Computed values

compound	symmetry	case	measured	functional	remark	result
Li3Lu2ScS6	P-31m, No. 162	-	-	r2SCAN meta-GGA	-	E_f -2.1 eV/atom
NiSe2	P-3m1, No. 164	(0001) in-plane biaxial strain of +2.4%	-	vdW-DF-cx	-	electronic density of states near the Fermi level (within about 0.2 eV) 0.506 states/eV per atom; average band velocity magnitude at EF 4.913 10⁵ m/s; energy relative to the unstrained structure 10.80 meV per atom; ⟨σ∥⟩ (tension positive) 3.829 GPa
SrPbCl2I2	P-1, No. 2	-	-	DD-PBE0	-	calculated energy gap 4.5 eV
SrAg2Al3	P6/mmm	-	-	GGA-PBEsol	-	C33 162.2 GPa; C44 51.30 GPa; Poisson's ratio (Hill) 0.239; polycrystalline longitudinal sound velocity 5.120 km s⁻¹; shear sound speed (polycrystalline) 2.997 km s⁻¹; θD^el 365.9 K
ZrAs2O6F2	P-3m1, No. 164	at p = 6 GPa	-	evGW@r2SCAN	-	calculated minimum direct energy gap 7.357 eV
YLuO3	R32	-	-	HSE06 hybrid DFT	-	calculated energy gap 6.0 eV
BaWF6	Fm-3m	+1% uniaxial strain along [001]	-	vdW-DF3-opt1	doubtful: the average over energy may be far from the value at the Fermi level itself, and can even change the other way	electronic density of states near the Fermi level (within about 0.2 eV) 1.940 states/eV per atom
CsRbPdH4	Pmmm, No. 47	-	-	LC-ωPBE	-	θD^el 178.8 K
NiCuAl2	P4/mmm	-	-	AM05	without LO-TO splitting	maximum zone-center phonon frequency (no LO-TO splitting) 353 cm⁻¹
Nb3Ir	Pm-3n	+1% biaxial strain in the (001) plane	unstrained Nb3Ir (A15, Pm-3n): band gap 0 eV (a metal, no gap)	r2SCAN meta-GGA	-	calculated energy gap 0.0 eV
HfZr2TiN2	Amm2, No. 38	-	-	GGA-PBEsol	-	wavenumber of the lowest-lying optical phonon at the Brillouin zone centre (negative if imaginary) 50.06 cm⁻¹; electron-phonon coupling strength λ 0.418; electron mean free path at 300 K 5.104 nm
hcp Al	P63/mmc	+1.2% shear strain between [1-100] and [0001]	-	r2SCAN meta-GGA	-	wavenumber of the lowest-lying optical phonon at the Brillouin zone centre (negative if imaginary) 162.4 cm⁻¹
Y2Ge2O7	C2/m, No. 12	+2% biaxial strain in (001), no Poisson relaxation	-	GW (G0W0@r2SCAN)	-	calculated energy gap 6.2 eV
Ca2Cd3Se4Te	Cm, No. 8	+0.75% [100] uniaxial strain	-	optB88-vdW	-	energy relative to the unstrained structure 0.331 meV per atom; tension-positive uniaxial stress 0.532 GPa
Mg4PdAu3Al2	C2	-	-	r2SCAN meta-GGA	-	calculated energy gap 0.0 eV
Mg2TeSe	P4/nmm, No. 129	superlattice with 4/4 periodicity	-	HSE06 hybrid DFT	-	calculated energy gap 1.4 eV
V5RuSi2	P-4m2	-	-	WC	-	electronic density of states near the Fermi level (within about 0.2 eV) 0.516 states/eV per atom
TiNb2Sn	P4_2/mmc, No. 131	-	-	HSEsol	-	atomic volume 18 Å3/atom
Ga2PAs	P3m1, No. 156	-	-	GFN1-xTB (tight binding)	-	wavenumber of the lowest-lying optical phonon at the Brillouin zone centre (negative if imaginary) 36.18 cm⁻¹
VMoN	Imma	-	-	r2SCAN meta-GGA	-	atomic volume 11 Å3/atom
Sr2Ca2Zn2P2BiSb	Cm, No. 8	-	-	HSE06 hybrid DFT	-	average nearest-neighbor distance at the 4-coordinate Zn site 2.696 Å
3R-NbSe2	R3m, No. 160	-	NbSe2 (P63/mmc): band gap 0 eV (a metal, no gap)	GFN1-xTB (tight binding)	doubtful: it relaxed to a cell whose proportions differ from the given one's by over 8%	calculated energy gap 0.0 eV
Mo3Sb	Pm-3n, No. 223	-	-	PET-OMat-S (machine-learned potential)	-	bulk modulus B 210 GPa
Sr2ZnO2ClBr	I4mm, No. 107	-	-	HSE06 hybrid DFT	-	calculated energy gap 3.2 eV
Cu2In2SnSb	P-4m2, No. 115	-	-	r2SCAN meta-GGA	-	ρph(300 K) in the ab plane 11.42 μΩ-cm; c-axis electron-phonon resistivity at 300 K 11.06 μΩ-cm; electron-phonon coupling strength λ 0.405; electron mean free path at 300 K 11.61 nm
Hg2Cd3S4Se	R3m, No. 160	-	-	Stillinger-Weber (force field)	-	bulk modulus B 61 GPa
Pb6SnSe7	R-3m, No. 166	-	-	r2SCAN meta-GGA	doubtful	orientationally averaged effective hole mass (harmonic average) 0.122 m0
GaAl3N3P	Amm2	at 1.5 GPa	-	r2SCAN meta-GGA	-	wavenumber of the lowest-lying optical phonon at the Brillouin zone centre (negative if imaginary) 116.3 cm⁻¹
Mo2Nb2CN3	Pmm2, No. 25	-	-	HSE06 hybrid DFT	-	calculated energy gap 0.0 eV
Rb2K3AgO2Te	Pmm2, No. 25	(100) in-plane biaxial strain of +1%	-	GGA-PBEsol	-	εs 8
CdZn3O4	R-3m, No. 166	-	-	GGA-PBEsol	-	effective mass of electrons 0.16 m0
BaPdO3	C2/m, No. 12	-	-	DFT-LDA	doubtful: it includes the strain energy of another functional's geometry	E_f -1.8 eV/atom